Computed values

* HfSiO4 (P-4m2), on the lattice of HfTiO4: MACE-MPA-0 (machine-learned potential) (remark: without LO-TO splitting) top optical phonon 703 cm-1; vs observed: unstrained HfSiO4 (I41/amd): highest zone-centre phonon 1018 cm⁻¹ (Raman spectroscopy)
* Sc2AlP3 (P-6m2), at a pressure of 7.5 GPa: DFT-PBEsol calculated band gap 0.00 eV
* RuNiSnSi (Pmn21), +1.6% biaxial strain in the (100) plane: DFT (LDA) density of states within about 0.2 eV of the Fermi level 0.467 states/eV per atom
* ZrTiCo2Sb2 (P-4m2): WC calculated band gap 0.99 eV
* BaSrZr2O6 (Cmmm): WC energy of formation -3.58 eV/atom
* ordered Ge1.5Si1.5N4 (R3), -2.4% (10-10) biaxial strain: DFT-PBEsol volume 10.1 Å³/atom
* ordered LaCl1.5Br1.5 (P-6): DFT-PBEsol energy of formation -2.35 eV/atom
* rock-salt ScN (Fm-3m): DFT-PBE (remark: without LO-TO splitting) top optical phonon 282 cm-1; vs observed: ScN (Fm-3m): highest zone-centre phonon 340.7 cm⁻¹ (film, spectroscopic ellipsometry)